First-principles data

CaGe2O3 (space group Pnma); r2SCAN meta-GGA; volume: 15.1 A^3/atom
CaZn3Ti4O12 (space group Im-3); r2SCAN+U; volume: 10.3 A^3/atom
CuIn$_{3}$P$_{2}$S$_{2}$ (space group P-4m2, #115); r2SCAN+rVV10; volume: 23.2 A^3/atom
Cd2ZnSe2S (space group Imm2); HSE06 hybrid DFT; volume: 25.7 A^3/atom
Hg$_{5}$Te$_{4}$S (space group R3m, #160); HSEsol; volume: 32.1 A^3/atom
Pd6Ag3Te (space group C2/m); r2SCAN meta-GGA; volume: 16.2 A^3/atom
ScMo2O6 (space group P42/mnm); HSE06 hybrid DFT; volume: 11.4 A^3/atom
cubic CdNi$_4$Tm (space group F-43m, cubic); r2SCAN meta-GGA; volume: 13.8 A^3/atom
BaCoTeO$_{6}$ (space group P312, #149); r2SCAN+U+rVV10; volume: 14.2 A^3/atom
Li3Pd4 (space group I4/mmm); r2SCAN+rVV10; volume: 12.9 A^3/atom
AgPS$_{3}$ (space group C2/m, #12); r2SCAN+rVV10; volume: 21.0 A^3/atom; vs lab value: volume = 21.13 Å³/atom (diffraction)
Lu$_{2}$CoGa$_{8}$ (space group P4/mmm, #123); r2SCAN meta-GGA; volume: 16.9 A^3/atom
Pd$_{21}$Ge$_{8}$ (space group I4$_{1}$/a, #88); r2SCAN meta-GGA; volume: 15.0 A^3/atom
InAsSe (space group Cmc21); r2SCAN+rVV10; volume: 29.7 A^3/atom
Tb$_{4}$GaS$_{3}$ (space group Pm-3m, #221); r2SCAN meta-GGA; volume: 22.3 A^3/atom
Li2Ni3F8 (space group C2/m); r2SCAN meta-GGA; volume: 11.1 A^3/atom
AgSe6Br2 (space group P-1); HSE06 hybrid DFT; volume: 30.5 A^3/atom
NbV$_{2}$B$_{6}$ (space group P6/mmm, #191); r2SCAN meta-GGA; volume: 8.2 A^3/atom
Mg3SeS2 (space group Cc); r2SCAN+rVV10; volume: 23.5 A^3/atom
AgPt2Se2S2 (space group P2/m); r2SCAN+rVV10; volume: 20.2 A^3/atom
Ta$_{3}$Nb$_{2}$ (space group I4/mmm, #139); r2SCAN meta-GGA; volume: 18.0 A^3/atom
TiRh$_{2}$Be (space group Fm-3m, #225); r2SCAN meta-GGA; volume: 12.7 A^3/atom
Y3Ir2In3 (space group P-62m); r2SCAN meta-GGA; volume: 22.9 A^3/atom
wurtsalt ZnZrN$_{2}$; r2SCAN+rVV10; volume: 12.2 A^3/atom
Ag$_{6}$IrF$_{12}$ (space group R-3, #148); r2SCAN meta-GGA; volume: 14.9 A^3/atom
Fe$_{3}$Ni$_{2}$ (space group I4/mmm, #139); r2SCAN meta-GGA; volume: 11.3 A^3/atom
Zr$_{4}$NbC$_{5}$ (space group R-3m, #166); r2SCAN meta-GGA; volume: 12.7 A^3/atom
Nd$_{2}$MgO$_{4}$ (space group Pnma, #62); r2SCAN meta-GGA; volume: 14.3 A^3/atom
TlMn$_{2}$Cl$_{6}$ (space group P-31m, #162); r2SCAN+U+rVV10; volume: 25.7 A^3/atom
Ta$_{2}$Al$_{4}$C$_{5}$ (space group R-3m, #166); r2SCAN meta-GGA; volume: 11.2 A^3/atom
Ni$_{9}$O$_{10}$ (space group P-1, #2); r2SCAN+U; volume: 9.4 A^3/atom
Ag$_{2}$CdSiTe$_{2}$Se$_{2}$ (space group C2, #5); r2SCAN meta-GGA; volume: 28.5 A^3/atom